First-principles data

formula & space group & case & functional & volume [Å³ per atom] & lab value \\
\hline
Mo$_{3}$S$_{8}$Ta & #44 & +0.5% uniaxial strain along [001] & PBE+D3(BJ) & 17.6 & - \\
CuO$_{2}$Sn & #99 & - & PBE+D3(BJ) & 15.1 & - \\
Ge$_{2}$Hf$_{3}$ & #127 & -2% biaxial strain in the (110) plane & DFT (PBEsol) & 17.9 & - \\
AlGa$_{3}$O$_{6}$ & #8 & - & MACE-MPA-0 (machine-learned potential) & 10.7 & - \\
SeTeZn$_{2}$ & #156 & - & PET-OMat-S (machine-learned potential) & 26.6 & - \\
AlAs$_{5}$BiGa$_{5}$ & #156 & - & MACE-MPA-0 (machine-learned potential) & 25.0 & - \\
CdI2-type Se$_{2}$Sn & - & +1% biaxial strain in the (0001) plane & PET-OMat-S+D3(BJ) (machine-learned potential) & 25.3 & unstrained Se2Sn (P-3m1): volume = 25.73 Å³/atom (diffraction) \\
BiO$_{6}$ScSn$_{2}$ & #44 & -4.5% biaxial strain in the (001) plane & DFT (PBE) & 15.5 & - \\
YAgVO4 & P4/nmm & - & PBE+U & 14.4 & - \\
K2CdSe2O6 & R-3m & - & PET-MAD-S 1.6 (machine-learned potential) & 16.1 & volume = 16.14 Å³/atom (298 K, diffraction) \\
Co$_{2}$FeNi & #187 & - & DFT (PBEsol) & 10.5 & - \\
CTeTiZn & #160 & - & SevenNet-l3i5 (machine-learned potential) & 21.5 & - \\